First-principles data

* Sc16Ge7Si6 (P1): the learned potential PET-MAD, at its own relaxed structure and not DFT's volume in a learned potential, at its own relaxed structure 19.83 Å³ per atom, formation energy in a learned potential, at its own relaxed structures -0.795 eV per atom, energy above rivals in a learned potential, at its own relaxed structures 122 meV per atom
* Ti3Ni3Si2B (P-62m): the learned potential PET-OMATPES, at its own relaxed structure and not DFT's volume in a learned potential, at its own relaxed structure 12.12 Å³ per atom, formation energy in a learned potential, at its own relaxed structures -0.694 eV per atom, energy above rivals in a learned potential, at its own relaxed structures 137 meV per atom
* Rh3Mo3Si2P (P-62m): the learned potential PET-MAD, at its own relaxed structure and not DFT's volume in a learned potential, at its own relaxed structure 13.83 Å³ per atom, formation energy in a learned potential, at its own relaxed structures -0.560 eV per atom, energy above rivals in a learned potential, at its own relaxed structures 70 meV per atom
* Hf9Re4Pt (P63/mmc): the learned potential PET-MAD, at its own relaxed structure and not DFT's volume in a learned potential, at its own relaxed structure 19.69 Å³ per atom, formation energy in a learned potential, at its own relaxed structures -0.469 eV per atom, energy above rivals in a learned potential, at its own relaxed structures -18 meV per atom
* V2Be4O9 (P-4): the learned potential PET-OMATPES, at its own relaxed structure and not DFT's volume in a learned potential, at its own relaxed structure 10.80 Å³ per atom, formation energy in a learned potential, at its own relaxed structures -2.592 eV per atom, energy above rivals in a learned potential, at its own relaxed structures 119 meV per atom
* Ti3Fe3GeAs2 (P-62m): the learned potential PET-OMATPES, at its own relaxed structure and not DFT's volume in a learned potential, at its own relaxed structure 13.85 Å³ per atom, formation energy in a learned potential, at its own relaxed structures -0.608 eV per atom, energy above rivals in a learned potential, at its own relaxed structures 22 meV per atom
* La8Tc3I4 (R-3m): the learned potential PET-MAD, at its own relaxed structure and not DFT's volume in a learned potential, at its own relaxed structure 32.95 Å³ per atom, formation energy in a learned potential, at its own relaxed structures -0.651 eV per atom, energy above rivals in a learned potential, at its own relaxed structures 85 meV per atom
* V2KO5 (Cmme): the learned potential PET-OMATPES, at its own relaxed structure and not DFT's volume in a learned potential, at its own relaxed structure 16.62 Å³ per atom, formation energy in a learned potential, at its own relaxed structures -2.505 eV per atom, energy above rivals in a learned potential, at its own relaxed structures 41 meV per atom
* AlMgBO4 (I-4): the learned potential PET-MAD, at its own relaxed structure and not DFT's volume in a learned potential, at its own relaxed structure 10.16 Å³ per atom, formation energy in a learned potential, at its own relaxed structures -2.965 eV per atom, energy above rivals in a learned potential, at its own relaxed structures 72 meV per atom [observed: AlMgBO4 (Pnma): volume 8.66 Å³/atom (diffraction)]
* RbPbCl3 (rubidium lead trichloride) (I-4m2): the learned potential PET-MAD, at its own relaxed structure and not DFT's volume in a learned potential, at its own relaxed structure 30.15 Å³ per atom, formation energy in a learned potential, at its own relaxed structures -1.692 eV per atom, energy above rivals in a learned potential, at its own relaxed structures 76 meV per atom
* Bi2Dy4O9 (C2/m): the learned potential PET-OMat, at its own relaxed structure and not DFT's volume in a learned potential, at its own relaxed structure 14.82 Å³ per atom, formation energy in a learned potential, at its own relaxed structures -2.759 eV per atom, energy above rivals in a learned potential, at its own relaxed structures 40 meV per atom
* Ru4Cs2As3Se (Amm2): the learned potential PET-MAD, at its own relaxed structure and not DFT's volume in a learned potential, at its own relaxed structure 24.40 Å³ per atom, formation energy in a learned potential, at its own relaxed structures -0.534 eV per atom, energy above rivals in a learned potential, at its own relaxed structures 51 meV per atom
* RbSi2BO6 (Cc): the learned potential PET-MAD, at its own relaxed structure and not DFT's volume in a learned potential, at its own relaxed structure 16.03 Å³ per atom, formation energy in a learned potential, at its own relaxed structures -2.788 eV per atom, energy above rivals in a learned potential, at its own relaxed structures 64 meV per atom
* MoVCsBr6 (P3m1): the learned potential PET-OMATPES, at its own relaxed structure and not DFT's volume in a learned potential, at its own relaxed structure 35.27 Å³ per atom, formation energy in a learned potential, at its own relaxed structures -1.240 eV per atom, energy above rivals in a learned potential, at its own relaxed structures 47 meV per atom
* AlRbSi3O8 (P1): the learned potential PET-MAD, at its own relaxed structure and not DFT's volume in a learned potential, at its own relaxed structure 16.17 Å³ per atom, formation energy in a learned potential, at its own relaxed structures -3.010 eV per atom, energy above rivals in a learned potential, at its own relaxed structures 39 meV per atom
* BeOs3Ni3Si2 (P-62m): the learned potential PET-OMATPES, at its own relaxed structure and not DFT's volume in a learned potential, at its own relaxed structure 11.55 Å³ per atom, formation energy in a learned potential, at its own relaxed structures -0.223 eV per atom, energy above rivals in a learned potential, at its own relaxed structures 159 meV per atom
* CoUSbAs (P4/nmm): the learned potential PET-OMATPES, at its own relaxed structure and not DFT's volume in a learned potential, at its own relaxed structure 20.18 Å³ per atom, formation energy in a learned potential, at its own relaxed structures -0.604 eV per atom, energy above rivals in a learned potential, at its own relaxed structures 42 meV per atom
* Ta2ThHgO8 (P2): the learned potential PET-MAD, at its own relaxed structure and not DFT's volume in a learned potential, at its own relaxed structure 13.21 Å³ per atom, formation energy in a learned potential, at its own relaxed structures -2.914 eV per atom, energy above rivals in a learned potential, at its own relaxed structures 30 meV per atom
* ordered Sr1.5Ca1.5As2 (P63mc): the learned potential PET-MAD, at its own relaxed structure and not DFT's volume in a learned potential, at its own relaxed structure 30.80 Å³ per atom, formation energy in a learned potential, at its own relaxed structures -1.245 eV per atom, energy above rivals in a learned potential, at its own relaxed structures 144 meV per atom
* W2ZrYN6 (R3): the learned potential PET-MAD, at its own relaxed structure and not DFT's volume in a learned potential, at its own relaxed structure 12.00 Å³ per atom, formation energy in a learned potential, at its own relaxed structures -1.110 eV per atom, energy above rivals in a learned potential, at its own relaxed structures 39 meV per atom
* Pt3SrSb2 (P6/mmm): the learned potential PET-MAD, at its own relaxed structure and not DFT's volume in a learned potential, at its own relaxed structure 21.69 Å³ per atom, formation energy in a learned potential, at its own relaxed structures -0.567 eV per atom, energy above rivals in a learned potential, at its own relaxed structures 178 meV per atom
* Sn2TiOF6 (Cmcm): the learned potential PET-MAD, at its own relaxed structure and not DFT's volume in a learned potential, at its own relaxed structure 16.94 Å³ per atom, formation energy in a learned potential, at its own relaxed structures -2.784 eV per atom, energy above rivals in a learned potential, at its own relaxed structures 97 meV per atom
* Ti3Ni3BeSi2 (P-62m): the learned potential PET-OMATPES, at its own relaxed structure and not DFT's volume in a learned potential, at its own relaxed structure 12.50 Å³ per atom, formation energy in a learned potential, at its own relaxed structures -0.671 eV per atom, energy above rivals in a learned potential, at its own relaxed structures 40 meV per atom
* Cu4Nd3Li9 (P4/mmm): the learned potential PET-OMat, at its own relaxed structure and not DFT's volume in a learned potential, at its own relaxed structure 20.28 Å³ per atom, formation energy in a learned potential, at its own relaxed structures -0.043 eV per atom, energy above rivals in a learned potential, at its own relaxed structures 45 meV per atom
* NiMgH4 (I4/mcm): the learned potential PET-OMATPES, at its own relaxed structure and not DFT's volume in a learned potential, at its own relaxed structure 7.60 Å³ per atom, formation energy in a learned potential, at its own relaxed structures -0.003 eV per atom, energy above rivals in a learned potential, at its own relaxed structures 174 meV per atom
* Ni4Lu12Si3 (Immm): the learned potential PET-OMATPES, at its own relaxed structure and not DFT's volume in a learned potential, at its own relaxed structure 21.95 Å³ per atom, formation energy in a learned potential, at its own relaxed structures -0.459 eV per atom, energy above rivals in a learned potential, at its own relaxed structures 88 meV per atom
* Tl8GdGe (Cmcm): the learned potential PET-OMATPES, at its own relaxed structure and not DFT's volume in a learned potential, at its own relaxed structure 28.77 Å³ per atom, formation energy in a learned potential, at its own relaxed structures -0.164 eV per atom, energy above rivals in a learned potential, at its own relaxed structures 22 meV per atom
* U3Si2 (triuranium disilicide) (P4/mbm): the learned potential PET-OMATPES, at its own relaxed structure and not DFT's volume in a learned potential, at its own relaxed structure 22.45 Å³ per atom, formation energy in a learned potential, at its own relaxed structures -0.239 eV per atom, energy above rivals in a learned potential, at its own relaxed structures 93 meV per atom [observed: formation enthalpy -40.8 kcal/mol (298 K)]
* Cr2OS2 (Pbcn): the learned potential PET-OMATPES, at its own relaxed structure and not DFT's volume in a learned potential, at its own relaxed structure 14.01 Å³ per atom, formation energy in a learned potential, at its own relaxed structures -1.448 eV per atom, energy above rivals in a learned potential, at its own relaxed structures 122 meV per atom
* TlCrF4 (C2/c): the learned potential PET-OMATPES, at its own relaxed structure and not DFT's volume in a learned potential, at its own relaxed structure 17.20 Å³ per atom, formation energy in a learned potential, at its own relaxed structures -2.738 eV per atom, energy above rivals in a learned potential, at its own relaxed structures 49 meV per atom
* HoMgCu2Zn2 (Imm2): the learned potential PET-OMat, at its own relaxed structure and not DFT's volume in a learned potential, at its own relaxed structure 16.53 Å³ per atom, formation energy in a learned potential, at its own relaxed structures -0.273 eV per atom, energy above rivals in a learned potential, at its own relaxed structures 11 meV per atom
* Au3Fe2Na5O10 (C2/m): the learned potential PET-OMATPES, at its own relaxed structure and not DFT's volume in a learned potential, at its own relaxed structure 12.93 Å³ per atom, formation energy in a learned potential, at its own relaxed structures -1.168 eV per atom, energy above rivals in a learned potential, at its own relaxed structures 60 meV per atom